Computed values

Within DFT-HSE06, half-Heusler PbPdZr is found to have a Poisson's ratio (Hill average) of 0.302, a longitudinal speed of sound in a polycrystal of 4.384 km/s, a transverse speed of sound in a polycrystal of 2.335 km/s and an elastic Debye temperature of 277.1 K. CsOsF6 (R-3m) was studied in DFT-r2SCAN (remark: doubtful: two programs disagree under PBEsol), where its Poisson's ratio (Hill average) equals 0.352. Within DFT-r2SCAN, NbAlCa2O6 (Fm-3m, No. 225) (lattice fixed to that of Sr2AlNbO6) is found to have a Poisson's ratio (Hill average) of 0.238, a longitudinal speed of sound in a polycrystal of 8.331 km/s, a transverse speed of sound in a polycrystal of 4.886 km/s and an elastic Debye temperature of 708.1 K. PtW3 (Pm-3n, No. 223) was studied in DFT-HSE06, where its Poisson's ratio (Hill average) equals 0.364, its longitudinal speed of sound in a polycrystal equals 4.784 km/s, its transverse speed of sound in a polycrystal equals 2.213 km/s and its elastic Debye temperature equals 297.2 K. Within DFT-PBEsol, Ba4AsTe3 (Pm-3m, No. 221) (lattice fixed to that of Ba4AsSe3) is found to have a Poisson's ratio (Hill average) of 0.358. TaSr6O8 (Fm-3m, No. 225) was studied in DFT-PBEsol, where its Poisson's ratio (Hill average) equals 0.229, its longitudinal speed of sound in a polycrystal equals 5.459 km/s, its transverse speed of sound in a polycrystal equals 3.237 km/s and its elastic Debye temperature equals 415.1 K. cubic perovskite MoBaO3 was studied in PBEsol+U, where its Poisson's ratio (Hill average) equals 0.291, its longitudinal speed of sound in a polycrystal equals 6.711 km/s, its transverse speed of sound in a polycrystal equals 3.642 km/s and its elastic Debye temperature equals 516.0 K. Within DFT-PBEsol, Ga2Ir3Zr (P4/mmm, No. 123) (5 GPa) is found to have a Poisson's ratio (Hill average) of 0.333, a longitudinal speed of sound in a polycrystal of 5.046 km/s, a transverse speed of sound in a polycrystal of 2.524 km/s and an elastic Debye temperature of 345.2 K. AlTlCs2Cl6 (Fm-3m, No. 225) (lattice fixed to that of Cs2TlRhCl6) was studied in vdW-DF2, where its Poisson's ratio (Hill average) equals 0.352, its longitudinal speed of sound in a polycrystal equals 3.418 km/s, its transverse speed of sound in a polycrystal equals 1.634 km/s and its elastic Debye temperature equals 172.5 K. WCr6Si (Pm-3, No. 200) was studied in DFT-PBEsol, where its Poisson's ratio (Hill average) equals 0.319, its longitudinal speed of sound in a polycrystal equals 6.720 km/s, its transverse speed of sound in a polycrystal equals 3.462 km/s and its elastic Debye temperature equals 504.8 K. Within DFT-r2SCAN, PdZr3 (Pm-3n, No. 223) is found to have a Poisson's ratio (Hill average) of 0.409, a longitudinal speed of sound in a polycrystal of 4.420 km/s, a transverse speed of sound in a polycrystal of 1.738 km/s and an elastic Debye temperature of 214.3 K. CuCo (Pmma, No. 51) (20 GPa) was studied in DFT-r2SCAN, where its Poisson's ratio (Hill average) equals 0.399, its longitudinal speed of sound in a polycrystal equals 5.947 km/s, its transverse speed of sound in a polycrystal equals 2.441 km/s and its elastic Debye temperature equals 378.4 K. Within DFT-PBEsol, MoTi (Fd-3m, No. 227) is found to have a Poisson's ratio (Hill average) of 0.379, a longitudinal speed of sound in a polycrystal of 5.741 km/s, a transverse speed of sound in a polycrystal of 2.532 km/s and an elastic Debye temperature of 341.6 K. Within WC, AlIrZrSr (F-43m, No. 216) is found to have a Poisson's ratio (Hill average) of 0.399, a longitudinal speed of sound in a polycrystal of 4.120 km/s, a transverse speed of sound in a polycrystal of 1.688 km/s and an elastic Debye temperature of 212.9 K. Within SG4, RhLi7 (Fm-3m) is found to have a Poisson's ratio (Hill average) of 0.326, a longitudinal speed of sound in a polycrystal of 4.542 km/s, a transverse speed of sound in a polycrystal of 2.308 km/s and an elastic Debye temperature of 310.2 K. Within BEEF-vdW, carbon dioxide-I is found to have a Poisson's ratio (Hill average) of 0.309. Experimentally, it has a Poisson's ratio of 0.26 (80 K). Within DFT-r2SCAN, Ti2U (Fd-3m, No. 227) is found to have a Poisson's ratio (Hill average) of 0.363, a longitudinal speed of sound in a polycrystal of 3.796 km/s, a transverse speed of sound in a polycrystal of 1.762 km/s and an elastic Debye temperature of 223.6 K. Within BLYP, Nb (Fd-3m) is found to have a Poisson's ratio (Hill average) of 0.394, a longitudinal speed of sound in a polycrystal of 5.099 km/s, a transverse speed of sound in a polycrystal of 2.137 km/s and an elastic Debye temperature of 266.6 K. In experiments on Nb (Im-3m), the longitudinal speed of sound is 4.986 km/s (298 K, quasi-isotropic) and the transverse speed of sound is 2.1 km/s (polycrystal, 293 K). In experiments on Nb (bcc, Im-3m), the Poisson's ratio is 0.397 and the Debye temperature is 275 K (calorimetric, approximate). Ge7Sn (P-43m, No. 215) was studied in DFT-PBEsol, where its Poisson's ratio (Hill average) equals 0.235, its Vickers hardness (empirical estimate) equals 6.153 GPa, its longitudinal speed of sound in a polycrystal equals 4.692 km/s, its transverse speed of sound in a polycrystal equals 2.761 km/s and its elastic Debye temperature equals 314.3 K. Within DFT-r2SCAN, magnesium hydride (Fm-3m, No. 225) is found to have a Poisson's ratio (Hill average) of 0.335. rock salt beryllia was studied in DFT-r2SCAN, where its Poisson's ratio (Hill average) equals 0.252. When BeO (P63mc) is measured, the Poisson's ratio is 0.25 (ceramic). Within DFT-PBEsol, Li3BiO4 (I-43m) is found to have a Poisson's ratio (Hill average) of 0.270, a longitudinal speed of sound in a polycrystal of 4.979 km/s, a transverse speed of sound in a polycrystal of 2.797 km/s and an elastic Debye temperature of 426.8 K. RbKZnSe (F-43m) (on the lattice of RbKZnTe) was studied in DFT-r2SCAN, where its Poisson's ratio (Hill average) equals 0.263, its longitudinal speed of sound in a polycrystal equals 2.315 km/s, its transverse speed of sound in a polycrystal equals 1.314 km/s and its elastic Debye temperature equals 130.2 K.